{"compound": "zircon-type dysprosium vanadate", "experimental value": "band gap 3.65 eV (powder, diffuse reflectance)", "method": "HSE06+D3", "remark": "4f levels left out", "calculated smallest valence-to-conduction band separation at the same k-point [eV]": 4.61}
{"compound": "thallium lead iodide", "space_group": "Cmcm, #63", "system": "geometry optimized at the r²SCAN+rVV10 level", "experimental value": "band gap 2.3 eV", "method": "G0W0 from PBE", "calculated smallest valence-to-conduction band separation at the same k-point [eV]": 3.13}
{"compound": "chalcopyrite silver aluminium selenide", "space_group": "I-42d, #122", "experimental value": "band gap 2.7 eV (powder, diffuse reflectance)", "method": "vdW-DF3-opt2", "calculated smallest valence-to-conduction band separation at the same k-point [eV]": 1.05}
{"compound": "BaGa4Se7", "space_group": "Pc", "system": "on the r2SCAN+rVV10 structure", "experimental value": "band gap 2.73 eV", "method": "evGW0", "calculated smallest valence-to-conduction band separation at the same k-point [eV]": 3.24}
{"compound": "S3 Ta1 Tl1", "space_group": "Pnma, #62", "system": "geometry optimized with r2SCAN", "experimental value": "band gap 0.78 eV (chain structure of edge-sharing double octahedra, powder, optical measurement)", "method": "r2SCAN0", "calculated smallest valence-to-conduction band separation at the same k-point [eV]": 1.94}
{"compound": "Cd4As2Br3", "space_group": "Pa-3", "method": "B3LYP", "calculated smallest valence-to-conduction band separation at the same k-point [eV]": 1.93}
{"compound": "zinc(II) selenide", "system": "geometry optimized with r2SCAN", "experimental value": "band gap 2.7 eV (bulk)", "method": "G0W0 from r2SCAN", "calculated smallest valence-to-conduction band separation at the same k-point [eV]": 2.81}
{"compound": "Ba2 O18 Te3 V4", "space_group": "C2/c, #15", "system": "geometry optimized with r2SCAN", "method": "HLE17", "calculated smallest valence-to-conduction band separation at the same k-point [eV]": 3.03}
{"compound": "orthorhombic LuFeO3", "space_group": "Pnma", "experimental value": "optical gap 2.06 eV (orthorhombic perovskite, powder, UV-visible absorbance)", "method": "r2SCAN0", "calculated smallest valence-to-conduction band separation at the same k-point [eV]": 5.21}
{"compound": "tetradymite-type Sb2Te2Se", "experimental value": "band gap 0.34 eV (296 K, optical transmission)", "method": "PBE0", "calculated smallest valence-to-conduction band separation at the same k-point [eV]": 1.10}
{"compound": "Sr2SnSe5", "space_group": "P21212", "system": "on the r2SCAN+rVV10 structure", "method": "PBE0", "calculated smallest valence-to-conduction band separation at the same k-point [eV]": 2.45}
{"compound": "monoclinic copper germanium sulfide", "experimental value": "band gap 1.65 eV (powder, 295 K, quantum-efficiency edge)", "method": "PBE0", "calculated smallest valence-to-conduction band separation at the same k-point [eV]": 2.02}
{"compound": "chalcopyrite cadmium silicon arsenide", "system": "geometry optimized with r2SCAN", "experimental value": "band gap 1.6 eV (chalcopyrite, 298 K)", "method": "QSGW", "calculated smallest valence-to-conduction band separation at the same k-point [eV]": 1.71}
{"compound": "Cu3 K3 S7 Th2", "space_group": "Cmcm, #63", "system": "geometry optimized with r2SCAN", "experimental value": "optical gap 2.49 eV (at an unstated temperature, by optical spectroscopy)", "method": "HSE06", "calculated smallest valence-to-conduction band separation at the same k-point [eV]": 2.32}
{"compound": "CdSb", "space_group": "Pbca", "method": "HSE06", "calculated smallest valence-to-conduction band separation at the same k-point [eV]": 0.79}
{"compound": "tetragonal BTO", "experimental value": "smallest direct gap 3.05 eV (298 K, optical absorption)", "method": "HSE06", "calculated smallest valence-to-conduction band separation at the same k-point [eV]": 3.89}